Ba3Nb6Si4O26 (P-62m): theory against experiment

Volume
- calculated, r2SCAN: 14.03 Å³/atom
- expt.: 14.19 Å³/atom (diffraction)